Calculations on IrSe2 [#136] with r²SCAN yield a volume of 20.7 Å³ per atom. When IrSe2 (Pnma) is measured, the volume is 19.35 Å³/atom (diffraction).
With GGA-PBE, we obtain for beta-BeO a volume of 7.2 Å³ per atom. In the lab, it shows a volume of 6.97 Å³/atom (diffraction).
With LDA, we obtain for InGaO3 II (6 GPa) a volume of 11.1 Å³ per atom. Experiment gives InGaO3 (P63/mmc) at ambient pressure a volume of 11.42 Å³/atom (diffraction).
Calculations on cubic perovskite CsCaBr3 [Pm-3m] with r²SCAN yield a volume of 37.3 Å³ per atom.
Calculations on Ru [Fm-3m] with r²SCAN yield a volume of 13.6 Å³ per atom. In the lab, Ru (P63/mmc) shows a volume of 13.57 Å³/atom (diffraction).
Calculations on fluorite-type LuH2 with PET-OMAD-S (machine-learned potential) yield a volume of 10.2 Å³ per atom. As measured, LuH2 (Fm-3m) has a volume of 10.62 Å³/atom (diffraction).
With r²SCAN, we obtain for cristobalite-like GeSe2 [#122] a volume of 28.0 Å³ per atom.
With PET-OMat-S+D3(BJ) (machine-learned potential), we obtain for BaCu2S2 [#139] (+3% isotropic strain within the (001) plane) a volume of 19.1 Å³ per atom. In the lab, unstrained BaCu2S2 (Pnma) shows a volume of 19.67 Å³/atom (diffraction).
With PET-OMAD-S (machine-learned potential), we obtain for rocksalt BaO a volume of 20.9 Å³ per atom.
Calculations on ordered Mg0.5Cd0.5Se [#156] with PET-MAD-S 1.6+D3(BJ) (machine-learned potential) yield a volume of 27.1 Å³ per atom.
Calculations on BN [#216] (2 GPa) with r²SCAN yield a volume of 5.9 Å³ per atom. Experiment gives BN (F-43m) at ambient pressure a volume of 5.91 Å³/atom (diffraction).
Calculations on CaSr2Bi2 [#164] with PET-OMAD-S (machine-learned potential) yield a volume of 37.4 Å³ per atom.